Calculations on lithium niobite (LiNbO₂) (+2% biaxial (101̄0) strain at constant perpendicular cell length) with r2SCAN yield a static dielectric constant of 17.0.
With N12, we obtain for B1 CaO ((111)-plane biaxial strain: -1.6%) a lowest q = 0 optical phonon frequency ν_opt (minus sign if imaginary) of 282.5 cm^-1, an average electronic part of the relative permittivity of 3.705, a long-wavelength index of refraction (isotropic average) of 1.925 and a birefringence (ne − no) of 0.013. Experiment gives unstrained CaO (Fm-3m) a refractive index of 1.837 (at 600 nm). Experiment gives unstrained CaO (rocksalt, Fm-3m) an electronic permittivity of 3.33.
Calculations on tetragonal AlNiPt₂ in P4/mmm, #123 with vdW-DF-C09 (remark: doubtful: it includes the strain energy of another functional's geometry) yield a mixing energy relative to NiPt and AlPt in the P4/mmm structure of -165.0 meV per atom.
Calculations on hexagonal Ti₂RhPtGa₂ in P6̄m2, #187 ((0001)-plane biaxial strain: +0.8%) with SevenNet-l3i5 (machine-learned potential) yield a lowest q = 0 optical phonon frequency ν_opt (minus sign if imaginary) of 33.48 cm^-1.